When monoclinic W₃Mo₅N₈ in Pm is calculated with DFT (LDA), the density of states within about 0.4 eV of the Fermi level is 0.390 states/eV per atom.
When the (11-20) surface of rhombohedral AgBiAsI in R3m (10.4 Å thick layer) is calculated with DFT (PBEsol) (remark: doubtful: it includes the strain energy of another functional's geometry), the surface energy is 0.22 J/m².
We ran SevenNet-l3i5+D3(BJ) (machine-learned potential) on neutral antisite Al on the Ga sublattice in trigonal In₂GaAlN₄ in P3m1 (32-atom cell, μi = μi(pure element)) and found that its defect formation energy is -1.65 eV.
When In2GaAsP2 in Cc is calculated with DFT (r2SCAN), the shortest distance between two atoms is 2.369 Å.
When S at the Se position (site 1 of 4) in trigonal Pt₃Se₄Te₂ in P3m1 (substitution level 1/16) is calculated with PBE+D3(BJ), the lattice constant a is 3.867 Å, the lattice constant c is 14.55 Å, the mean distance from the doped site to its 3 nearest neighbours is 2.457 Å and the change in volume per atom is -0.584 %.
We ran PET-MAD-S 1.6 (machine-learned potential) on a neutral S vacancy (next to 2 Hf and 1 Ta) in HfZrTa2S8 in P2/m (24-atom cell, from the pure elements) (remark: doubtful: it includes the strain energy of another functional's geometry) and found that its defect formation energy is 3.82 eV.
When thortveitite (scandium disilicate) is calculated with SevenNet-l3i5 (machine-learned potential), the volume is 11.8 Å³ per atom. Measurements on it find a volume of 11.47 Å³/atom (diffraction).
When the (11-20) surface of rhombohedral ZrSiC₂ in R3m (5.0 Å thick layer) is calculated with DFT (PBE), the surface energy is 1.57 J/m².